Simulation summary

BiSb5Ni6 in R32, rhombohedral by PBEsol => volume 17 A^3/atom
(0001) intermetallic Mg3Au surface in P63/mmc, hexagonal, film thickness 17.2 Å by LDA => workfunction 3.4 eV
low cristobalite (SiO2) by LDA (remark: doubtful: it includes the strain energy of another functional's geometry) => formation energy from the elements -3.0 eV per atom [measured: formation enthalpy -216.9 kcal/mol (α-cristobalite, 298 K)]
calcium copper aluminum antimonide (CaCuAlSb2) in P3m1, trigonal by MACE-MPA-0 (machine-learned potential) => formation energy from the elements -0.4 eV per atom
Na2HF in P4/mmm by PBE => calculated lowest direct bandgap 4.990 eV
GeSiCSn in R3m, Sb substituting for Ge (3-fold site), 1 in 8 by PBE => energy of substitution 0.6 eV
HfSnS2Se2 in Pm by PET-OMat-S+D3(BJ) (machine-learned potential) => frequency of the lowest Γ-point optical mode (negative values denote imaginary frequencies) 52.37 cm^-1
intermetallic IrCuAl2 in Cmme, orthorhombic, neutral aluminum-site vacancy (12-fold site), relative to the pure elements, supercell of 32 atoms by r2SCAN => defect formation energy 2.3 eV
TiSiC2 in P3m1, (11-20) surface, 9.7 Å film by r2SCAN => valence band maximum below the vacuum level 4.4 eV
Nb5C2N3 in P-6m2, hexagonal by LDA => formation energy from the elements -1.0 eV per atom
(100) rutile GeO2 surface, film thickness 8.9 Å by HSE03 => electron affinity χ 5.9 eV
ordered MgS0.25Te0.75 in P3m1, trigonal, substitutional antimony impurity at the tellurium site (site 2 of 3), 1/12 substitution by WC (remark: doubtful: the moment doesn't fit the electron count, so bands are partly filled on this k-mesh) => total spin moment m_s of the cell 0.674 μ_B, maximum local spin moment 0.166 μ_B
iron tantalum oxide (FeTaO4) in Cmcm, orthorhombic by PBE+U => total magnetic moment per atom 0.8 Bohr magnetons per atom
bismuth niobium oxide (BiNbO4) in P2/c, monoclinic, (010) face, film thickness 11.5 Å by PBE => electron affinity χ 4.4 eV
(010) ordered In0.75Al0.25P surface in Cm, monoclinic, film thickness 4.1 Å by r2SCAN+rVV10 => valence band maximum below the vacuum level 5.8 eV
Pd in Fm-3m by PBEsol (remark: doubtful) => D(E) averaged from about 0.4 eV below to about 0.4 eV above E_F 1.620 states/eV per atom
(100) ordered Hf0.5Ti0.5O2 surface in Pmn21, orthorhombic, film thickness 3.9 Å by PBE => calculated E_g 4.2 eV [measured: Hf0.5Ti0.5O2 (orthorhombic, Pbcn): optical gap 3.42 eV (film, as deposited, indirect allowed transition, XPS Hf:Ti 0.48:0.52, optical absorption)]
titanium tantalum vanadium silicide (Ti2TaVSi4) in Pmm2, orthorhombic by PBE => a-axis length 3.516 Å, unit-cell parameter b 7.488 Å, lattice parameter c 4.438 Å, volumetric mass density 6.253 g/cm^3, nearest-neighbor distance averaged over all atoms 2.548 Å, mean bond length at the V site for 12-fold coordination 2.743 Å
TaMoCN in P3m1, Bi substituting for Ta (next to 6 C), 1 in 8 by PBE => a-axis length 2.969 Å, lattice parameter c 11.59 Å, average nearest-neighbor distance at the 6-coordinate dopant site 2.444 Å, relative variation of the volume per atom 2.381 %
ZnCd3Se4O12 in P-1, triclinic by LDA => volume 12 A^3/atom
Al4N3As in Amm2, orthorhombic by PBE => volume 13 A^3/atom
intermetallic Ni4AuCuSn2 in R-3m, rhombohedral, neutral gold antisite on the nickel site (next to 1 Au, 3 Cu, 6 Ni and 4 Sn), relative to the pure elements, supercell of 32 atoms by WC (remark: doubtful: it includes the strain energy of another functional's geometry) => defect formation energy 0.7 eV
lead iodide (PbI2) in P63mc, hexagonal, 2D slab, 3-layer-thick film by PBE+D3(BJ) => electron affinity χ 3.8 eV
(010) Sb2Te3 surface in Immm, orthorhombic, film thickness 9.4 Å by LDA => workfunction 4.5 eV [measured: Sb2Te3 (R-3m): work function 4.45 eV (bulk material value)]
(100) SnSi2Ge3 surface in I-4m2, tetragonal, H-terminated 6.1 Å slab by PET-OMat-S (machine-learned potential) => surface energy γ relative to the bulk crystal and gas-phase H2 0.183 J m⁻²
cadmium mercury telluride (CdHg2Te3) in Imm2, orthorhombic, (010) face, film thickness 20.7 Å by PET-OMat-S (machine-learned potential) => surface energy γ 0.1 J m⁻²
(10-10) intermetallic LiAg surface in R-3m, rhombohedral, film thickness 5.9 Å by PBEsol (remark: doubtful: it includes the strain energy of another functional's geometry) => surface energy γ 0.9 J m⁻²
Bi3SbS3Te3 in Pm, monoclinic, 2D slab, 1 monolayer by PBE+D3(BJ) => nearest-neighbor distance averaged over all atoms 2.893 Å, thickness between the outermost atoms 7.192 Å, a-axis length 4.130 Å, unit-cell parameter b 7.162 Å
InGaAl3P2As3 in Cm, monoclinic by MACE-MPA-0 (machine-learned potential) => bulk modulus 78 GPa
intermetallic ScLiSn in F-43m, cubic by PBE => a-axis length 6.322 Å
cobalt hafnium zirconium silicide (Co4HfZrSi4) in C2/m, monoclinic, (010) face, film thickness 5.6 Å by PET-OMat-S (machine-learned potential) => surface energy γ 2.4 J m⁻²
cobalt tin sulfide (Co3Sn2S2) in R-3m, rhombohedral by PBE => a-axis length 5.390 Å, lattice parameter c 13.15 Å [measured: a = 5.368, c = 13.183 Å (shandite, single crystal, hexagonal setting, diffraction)]